Simulation summary

We ran HSE06@PBE on LiBO2 (lithium metaborate) (P21/c, #14) and found that its computed E_g (direct) is 7.449 eV. In the lab, it shows an optical gap of 7.56 eV (vacuum-UV transmission cutoff).
When orthorhombic silicon(IV) sulfide is calculated with PBEsol0, the computed E_g (direct) is 4.820 eV.